Simulation summary

M'-YTaO4 (space group P2/c), Sc substituting for Ta, 1 in 4
functional: GW (G0W0@HSE06)
theoretical maximum gap around the Fermi energy: 3.678 eV
theoretical HOMO-LUMO energy gap ΔEHL: 2.404 eV
observed: YTaO4 (P2/c): optical gap = 5.1 eV (at an unstated temperature, from absorption and luminescence, on a powder)